InGaN2 in P3m1
functional: DFT (PBE)
volume: 13.9 Å3/atom

MgAg6 in I4/mmm
functional: vdW-DF-cx
volume: 17.2 Å3/atom

Ba3ZrTi2O9 in P-3m1
functional: DFT (PBEsol)
volume: 13.2 Å3/atom

Sr2ZrTaO6 in P4/mmm
functional: SevenNet-0 (machine-learned potential)
volume: 14.1 Å3/atom

LiAgMn2F6 in P21/m
functional: PBE+U
volume: 13.0 Å3/atom

BaSrZr2O6 in Cmmm
functional: SevenNet-0+D3(BJ) (machine-learned potential)
volume: 14.7 Å3/atom

LuGaAlN3 in Imm2
functional: r²SCAN+rVV10
volume: 10.4 Å3/atom

Ni2NH in P-4m2
functional: DFT-LDA
volume: 7.8 Å3/atom

ZrTi3O8 in C222, +1.2% biaxial strain in the (100) plane
functional: rigid-ion Morse (force field)
volume: 12.3 Å3/atom

AlCu in R-3m, ε_[0001] = +1%, uniaxial
functional: EAM (force field)
volume: 13.1 Å3/atom
measured: unstrained AlCu (C2/m): volume 14.03 Å³/atom (diffraction)

Pt3Se4Te2 in C2/m, under 0.5 GPa pressure
functional: PET-MAD-S 1.6 (machine-learned potential)
volume: 23.5 Å3/atom

ordered W0.75Mo0.25S2 in P-6m2
functional: r²SCAN+D3(BJ)-ATM+SOC
volume: 18.2 Å3/atom

La2OSe2 in P21/c, +1.6% biaxial strain in the (001) plane
functional: PET-MAD-S 1.6 (machine-learned potential)
volume: 25.0 Å3/atom

ZnTe in P6422, +0.75% biaxial strain in the (0001) plane
functional: bond-order (force field)
remark: doubtful: it relaxed to a cell whose proportions differ from the given one's by over 8%
volume: 24.8 Å3/atom
measured: unstrained ZnTe (F-43m): volume 28.08 Å³/atom (diffraction)

BaNi2AsSb in I4mm, ε_[001] = +1.5%, uniaxial
functional: MACE-MPA-0 (machine-learned potential)
volume: 22.1 Å3/atom

ordered MoS1.5Te0.5 in Imm2, under biaxial strain of +0.75% in the (010) plane
functional: PBE+D3(BJ)
volume: 19.3 Å3/atom

B20 PtAl
functional: MEAM (force field)
volume: 14.5 Å3/atom

TiVZn6 in P4/mmm, +0.5% uniaxial strain along [110]
functional: PET-MAD-S 1.6 (machine-learned potential)
volume: 14.0 Å3/atom

MgZnO2 in I-42d
functional: PBE+D3
volume: 12.2 Å3/atom

TaZr2CN2 in P3m1, under 6 GPa pressure
functional: DFT (PBE)
volume: 11.6 Å3/atom

MoGeSi in I4mm, ε_[001] = +1.5%, uniaxial
functional: MACE-MPA-0 (machine-learned potential)
volume: 14.6 Å3/atom

AgCu2Sn in Pm, ε_[010] = -0.8%, uniaxial
functional: DFT-LDA
volume: 14.8 Å3/atom

MgCd2SeTe2 in P3m1
functional: PET-OMat-S (machine-learned potential)
volume: 33.2 Å3/atom

Ti3CN in R-3
functional: PET-OMat-S (machine-learned potential)
volume: 11.6 Å3/atom